Computed values

When CaMg15O16 in Cmmm is calculated with r2SCAN, quasi-harmonic to first order, the αV/3 at room temperature (r2SCAN) is 11.3 10⁻⁶/K, the r²SCAN mean coefficient of linear thermal expansion (CLTE) between 300 and 1000 K is 13.5 10⁻⁶/K, the r2SCAN-calculated mean Grüneisen constant at room temperature is 1.63 and the αV BT (300 K, r²SCAN) is 5.25 MPa/K.
We ran r2SCAN+U on CaCdCo6F16 in I422 and found that its cell volume per atom is 11.3 Å^3/atom.
When double perovskite NdO6Sr2Ta is calculated with HSE06 (remark: 4f levels left out), the calculated minimum vertical gap between the valence and conduction bands is 5.44 eV.
When CdO2Rb2 in I4/mmm is calculated with r²SCAN, the modulus of rigidity is 12 GPa and the elastic modulus (E) is 31 GPa.
When Mg3O6Te in R-3 is calculated with r²SCAN, the modulus of rigidity is 77 GPa and the elastic modulus (E) is 194 GPa.
When Dy3O12ThV4 in P2_1/m is calculated with r²SCAN, the cell volume per atom is 11.5 Å^3/atom.
We ran r²SCAN on GeW3 in P4/mmm and found that its formation energy per atom is 0.06 eV per atom.
We ran PBEsol on In2IrLi in Fm-3m and found that its total magnetic moment per atom is 0.00 μ_B/atom.
When the (100) surface of GaAlO3 in C2/c is calculated with r²SCAN, the specific surface energy is 1.50 J m-2.
We ran DD-RSH-CAM with spin-orbit coupling on AlCuTe4Zn2 in I-42m and found that its calculated minimum direct energy gap less the fundamental gap with the dielectric-dependent range-separated hybrid DD-RSH-CAM is 0.00 eV.
When ordered Ta0.5Nb0.5N in P-6m2 (face: (0 0 1)) is calculated with r²SCAN, the surface energy of the most stable (001) termination is 3.45 J m-2 and the electron work function ϕ of the (001) facet in its energetically favoured termination is 5.51 eV.
When a neutral Y vacancy in Y5Co4Ga3 in Pm (Y-rich) is calculated with r²SCAN, the E_f is 0.43 eV.
When Ba13Au14Sb14 in P-3 is calculated with r²SCAN, the formation energy per atom is -1.01 eV per atom.
When B2BaCdPt4 in I-42m is calculated with r²SCAN, the density ρ is 10.66 g/cc, the formation energy with respect to competing phases is 11 meV per atom, the cohesive energy per atom is 5.34 eV per atom and the electronic DOS g(EF) is 0.17 per eV per atom.
We ran r²SCAN on Y9ON6F5 in Cm and found that its formation energy per atom is -2.83 eV per atom.
We ran r²SCAN on Ti2GeSi3 in Amm2 and found that its cell volume per atom is 14.7 Å^3/atom.
When Ti5AlBi in I4/mmm is calculated with r²SCAN, the cell volume per atom is 18.2 Å^3/atom.
When Ba2NbNiO6 in P6_3/mmc is calculated with r2SCAN+U, the modulus of rigidity is 82 GPa and the elastic modulus (E) is 208 GPa.
We ran r²SCAN on Ga2GeLa6 in P-62m and found that its highest magnetic moment on any atom is 0.32 μ_B, its μ0M is 0.16 T, its absolute value of the spin polarization at EF is 67 % and its E(lowest non-FM order) − E(FM) is 5 meV per magnetic atom.
When HN2Ta in R3m is calculated with r2SCAN+rVV10, the cell volume per atom is 10.9 Å^3/atom.
In experiments on Al2CoO4 (spinel, Fd-3m), the ordered moment is 1.9 μB (for Co, 3 K, neutron powder diffraction). When Al2CoO4 in Pnma is calculated with r2SCAN+U+rVV10, the highest magnetic moment on any atom is 2.60 μ_B, the μ0M is 0.00 T and the E(lowest non-FM order) − E(FM) is -7 meV per magnetic atom.
We ran r²SCAN on HfZrOsAu2 in I4mm and found that its cell volume per atom is 18.0 Å^3/atom.
We ran r²SCAN on Eu6Cu22Cd in Fm-3m and found that its modulus of rigidity is 32 GPa and its elastic modulus (E) is 84 GPa.
When CLa2N2O2 in Cmce is calculated with HSE06, the calculated minimum vertical gap between the valence and conduction bands is 4.94 eV and the calculated Eg (with SOC) is 4.84 eV.
When AlB3O6 in P2_1/c is calculated with r2SCAN+rVV10, the cell volume per atom is 9.1 Å^3/atom.
We ran r2SCAN+rVV10, with faces that a learned potential relaxed and DFT didn't on AsGeSi in C2/m and found that its E_f (5 nm NP, from slabs relaxed by MLIP, not DFT) is 0.144 eV per atom.
When the (211) In4O4Ti surface in I-4 is calculated with r2SCAN+rVV10, the specific surface energy is 0.40 J m-2.
When the (10-11) Ca11Ga2Mg21Na2O36 surface in P-3m1 is calculated with r²SCAN (remark: may be polar), the specific surface energy is 2.17 J m-2.
We ran HSE06 on Mg3S2Se in Cmcm (carriers: holes) and found that its mh* in the lightest direction (HSE06) is 0.91 m0, its HSE06-calculated hole mass mh along the highest-mass direction is 2.89 m0, its assured hole DOS mass mdh calculated with the HSE06 hybrid functional is 1.32 m0, its valence-band Nv*K* at the HSE06 level is 0.9, its assured p-type complexity factor at the HSE06 level is 0.9 and its minimum same-k energy spacing between the topmost valence band and the next near the valence band maximum in HSE06 is 0.07 eV.
When CePt4In in F-43m is calculated with r²SCAN, the formation energy per atom is -0.88 eV per atom.
We ran r²SCAN on Cs4Se14Ta7 in P-6 and found that its cell volume per atom is 27.4 Å^3/atom.
We ran r²SCAN on ZrTi5N5 in P1 and found that its density ρ is 5.59 g/cc, its cohesive energy per atom is 6.63 eV per atom and its electronic DOS g(EF) is 0.433 per eV per atom.